First-principles data

Ag4Pd5Pt (P4/mmm, tetragonal) | HSE12s | theoretical energy band gap: 0.0 eV
HfNi4P2 (P42/mnm) | HSE06 hybrid DFT | theoretical energy band gap: 0.0 eV
CuHfNS (R-3m, rhombohedral) | HSE06 hybrid DFT | theoretical energy band gap: 1.9 eV
BeSb2Sn, slab model of the (110) surface, about 11 Å thick (on the ordered crystal's own axes), with P for the outermost Sb | HSE06 hybrid DFT | theoretical energy band gap: 0.5 eV
MnRhZr2 (110) (P4/mmm, tetragonal), 4.5 Å film | HISS | theoretical energy band gap: 0.0 eV
NbRbS3 (010) (Cmc21, orthorhombic), 12.2 Å film | HSE06 hybrid DFT | theoretical energy band gap: 0.5 eV
Heusler AlAu2Sc (110), 9.2 Å film | HSE06 hybrid DFT | theoretical energy band gap: 0.0 eV; vs expt.: bulk AlAu2Sc (Fm-3m): band gap 0 eV (a metal, no gap)
CuMg4Pt5 (110) (P4/mmm, tetragonal), 8.3 Å film | N12 | theoretical energy band gap: 0.0 eV
Hg2SSe5Zn4 (Cm, monoclinic) | HSE06 hybrid DFT | theoretical energy band gap: 1.4 eV
AlGeP (P3m1), (11-20) surface, 9.8 Å film | SCAN | theoretical energy band gap: 0.5 eV
CoInNiZr (F-43m, cubic) | HSE06 hybrid DFT | theoretical energy band gap: 0.0 eV
RbKPt2O4 (Amm2) | HSE06 hybrid DFT | theoretical energy band gap: 0.0 eV
Al2CuTi3 (001) (P2/m, monoclinic), 6.8 Å film | DFT (PBEsol) | theoretical energy band gap: 0.0 eV
AlNbO4 (C2/c), (010) surface, 10.1 Å film | vdW-DF3-opt2 | theoretical energy band gap: 2.8 eV
CoGa4Ni3Pt4 (P-1, triclinic) | HSE06 hybrid DFT | theoretical energy band gap: 0.0 eV
CoFePt (I4mm, tetragonal) | r2SCAN meta-GGA | theoretical energy band gap: 0.0 eV
Nb22TaTi (C2/m, monoclinic) | HSEsol | theoretical energy band gap: 0.0 eV
Mg2N3Ta (110) (C2/c, monoclinic), 5.0 Å film | HSEsol | theoretical energy band gap: 2.9 eV
Co6FeNi2 (001) (Immm, orthorhombic), 10.5 Å film | PBEsol+DMFT | theoretical energy band gap: 0.0 eV
Al8Ga2V (001) (P-1, triclinic), 20.8 Å film | HSE06 hybrid DFT | theoretical energy band gap: 0.0 eV
Au4BiPd4 (110) (I4/mmm, tetragonal), 12.3 Å film | HSE06 hybrid DFT | theoretical energy band gap: 0.0 eV
ordered LaNiGe0.5Si0.5 (11-20) (P-6m2, hexagonal), 4.1 Å film | r2SCAN meta-GGA | theoretical energy band gap: 0.0 eV
MnPd6PtRh (Cm, monoclinic) | HISS (remark: not the ground state) | theoretical energy band gap: 0.0 eV
CrN4V2Zr (Pmmm, orthorhombic) | HSE06 hybrid DFT | theoretical energy band gap: 0.0 eV